| formula | space group | theory | remark | V/N [Å³/atom] | measured |
|---|---|---|---|---|---|
| alpha-GeTe | - | HSEsol | - | 27 | GeTe (Fm-3m): volume 27.27 Å³/atom (diffraction) |
| LuRh2 Laves phase | - | BLYP | - | 18 | volume 17.04 Å³/atom (diffraction) |
| wurtz-stannite Cu2ZnSiS4 | - | MS2 | - | 18 | volume 18.26 Å³/atom (296 K, diffraction) |
| β-CdP2 | P43212 | HSE06+D3 | - | 22 | volume 23.04 Å³/atom (diffraction) |
| KCN | Pmmn | r2SCAN+D3 | - | 22 | - |
| bismuth manganese telluride Bi2MnTe4 | R-3m | r2SCAN+D3 | D3 may have made this false | 32 | volume 31.69 Å³/atom (diffraction) |
| orthorhombic perovskite SrZrO3 | Pnma | PBE+D3 | - | 14 | volume 13.79 Å³/atom (diffraction) |
| chalcopyrite AgAlS2 | I-42d | HSE | - | 21 | volume 20.80 Å³/atom (diffraction) |
| CoP | Pnma | vdW-DF3-opt2 | - | 11 | volume 11.66 Å³/atom (diffraction) |
| lanthanum nickel oxide La4Ni3O10 | Cmce | DFT-LDA | - | 11 | volume 12.16 Å³/atom (diffraction) |
| hexagonal LuMnO3 | P63cm | vdW-DF-cx | - | 12 | volume 11.96 Å³/atom (293 K, diffraction) |
| vacancy-ordered double perovskite Cs2SnBr6 | Fm-3m | optB88-vdW | - | 35 | - |
| NiAs-type MnAs | - | vdW-DF-cx | - | 15 | MnAs (Pnma): volume 16.73 Å³/atom (diffraction) |
| rubidium indium sulfide RbInS2 | C2/c | HSE | - | 30 | volume 29.33 Å³/atom (diffraction) |
| HoMnO3 | P63cm | PBEsol, at 300 K with vibrations, on the crystal relaxed again in that | - | 12 | volume 12.43 Å³/atom (diffraction) |
| lithium oxide Li2O | Fm-3m | GGA-PBEsol | - | 8 | volume 8.19 Å³/atom (diffraction) |
| gadolinium silicide GdSi | Pnma | r2SCAN+D4 | - | 22 | volume 22.12 Å³/atom (diffraction) |
| C49 ZrSi2 | - | GGA-PBEsol | - | 16 | volume 16.79 Å³/atom (diffraction) |
| Fe2MnGa | Fm-3m | RPBE | - | 12 | - |
| Ti2InC MAX phase | - | r2SCAN+rVV10 | - | 15 | - |
| Mg2Si | Fm-3m | r2SCAN-L | - | 21 | volume 21.34 Å³/atom (diffraction) |
| fcc Ca | Fm-3m | revPBE | - | 44 | volume 43.93 Å³/atom (298 K, diffraction) |
| wurtzite CdSe | P63mc | PET-MAD (a learned potential that was trained on r2SCAN), at its own relaxed structure and not DFT's | - | 29 | volume 28.05 Å³/atom (diffraction) |
| filled skutterudite PrFe4P12 | - | B3LYP | - | 14 | volume 14.03 Å³/atom (diffraction) |